cubic diamond (carbon), ε_[111] = -2.4%, uniaxial / DFT-r2SCAN / volume: 5.5 Å³/atom; vs observed: unstrained C (Fd-3m): volume 5.67 Å³/atom (diffraction)
Cu2Al2SSe3 [C2] / DFT-HSE06 / volume: 21.1 Å³/atom
As4Se4IBr3 [Cm] / rVV10 / volume: 28.3 Å³/atom
HfTaNbIr [F-43m] / DFT-HSE06 / volume: 17.2 Å³/atom